r2SCAN meta-GGA predicts that La2Cu3Zn2 (space group Cmcm) has a mean atomic volume of 19.8 Å3/atom.
r2SCAN+rVV10 predicts that rhombohedral ScCl3 (space group No. 148) (spin polarization neglected) has a mean atomic volume of 25.6 Å3/atom. Experiment gives ScCl3 (R-3) a volume of 26.11 Å³/atom (293 K, diffraction).
r2SCAN+rVV10 gives orthorhombic ZnBe2Te3 (space group No. 44) a mean atomic volume of 24.2 Å3/atom.
PBE0 gives triclinic CaZrGeO5 (space group No. 2) a mean atomic volume of 13.3 Å3/atom.
r2SCAN meta-GGA predicts that orthorhombic PbZrO4 (space group No. 30) has a mean atomic volume of 13.0 Å3/atom.
r2SCAN+rVV10 gives orthorhombic YCoO3 a mean atomic volume of 10.1 Å3/atom.
r2SCAN meta-GGA gives monoclinic Sc3RhC4 (space group No. 12) a mean atomic volume of 11.6 Å3/atom. In the lab, it shows a volume of 11.55 Å³/atom (diffraction).
r2SCAN meta-GGA predicts that monoclinic Ag24NiP23S24 (space group No. 8) has a mean atomic volume of 20.7 Å3/atom.
r2SCAN meta-GGA gives rhombohedral CdTiO3 a mean atomic volume of 11.8 Å3/atom. As measured, it has a volume of 11.85 Å³/atom (diffraction).
r2SCAN meta-GGA gives Bi2O2(SO4) (space group C2/c) a mean atomic volume of 13.1 Å3/atom.
r2SCAN meta-GGA gives monoclinic Sr5P8 (space group No. 12) a mean atomic volume of 25.9 Å3/atom.
r2SCANh predicts that trigonal Li2HfN2 (space group No. 164) has a mean atomic volume of 9.8 Å3/atom.
rev-vdW-DF2 gives 1T-ZrSe2 a mean atomic volume of 25.1 Å3/atom.
r2SCAN+rVV10 predicts that trigonal Ge2Te3 (space group No. 162) has a mean atomic volume of 33.6 Å3/atom.
r2SCAN+rVV10 predicts that rhombohedral double perovskite Ba2BiTaO6 has a mean atomic volume of 15.6 Å3/atom.
r2SCAN+rVV10 predicts that triclinic Ag18Bi5PtSe18 (space group No. 1) has a mean atomic volume of 23.2 Å3/atom.
r2SCAN meta-GGA gives tetragonal KCdAs (space group No. 129) a mean atomic volume of 27.6 Å3/atom.
r2SCANh gives tetragonal AgCd2AlS4 (space group No. 121) a mean atomic volume of 23.2 Å3/atom.
r2SCAN meta-GGA predicts that tetragonal ScRh18Zn10B8 (space group No. 127) has a mean atomic volume of 12.3 Å3/atom.
r2SCAN+rVV10 predicts that Ni2InSbO6 (space group R3) has a mean atomic volume of 10.9 Å3/atom.
r2SCAN meta-GGA predicts that trigonal GdGaGe (space group No. 156) has a mean atomic volume of 21.4 Å3/atom.
r2SCAN+rVV10 predicts that hexagonal Ca2Zn3Ge (space group No. 187) has a mean atomic volume of 20.9 Å3/atom.
r2SCAN meta-GGA predicts that tetragonal ThTc2Si2 (space group No. 139) has a mean atomic volume of 17.8 Å3/atom.
HSE06 hybrid DFT gives orthorhombic Tb(SeO3)Cl (space group No. 62) a mean atomic volume of 19.1 Å3/atom.
r2SCAN meta-GGA predicts that antifluorite Rh2As has a mean atomic volume of 15.4 Å3/atom.
r2SCAN meta-GGA gives orthorhombic CaIrSn (space group No. 62) a mean atomic volume of 21.9 Å3/atom.
r2SCAN meta-GGA gives tetragonal CaHfPt (space group No. 129) a mean atomic volume of 25.1 Å3/atom.
optB86b-vdW predicts that tetragonal LaBiOS2 has a mean atomic volume of 22.7 Å3/atom.
HSE06 hybrid DFT gives orthorhombic Al2VO5 (space group No. 63) a mean atomic volume of 10.0 Å3/atom.
r2SCAN meta-GGA predicts that Mg2AgGa3 (space group Pmm2) has a mean atomic volume of 18.1 Å3/atom.
HSE06 hybrid DFT predicts that trigonal Ba3P6O6N8 (space group No. 147) has a mean atomic volume of 13.2 Å3/atom. When Ba3P6O6N8 (P-3) is measured, the volume is 13.03 Å³/atom (297 K, diffraction).
r2SCAN meta-GGA predicts that LaCoN3 (space group P21/m) has a mean atomic volume of 13.1 Å3/atom.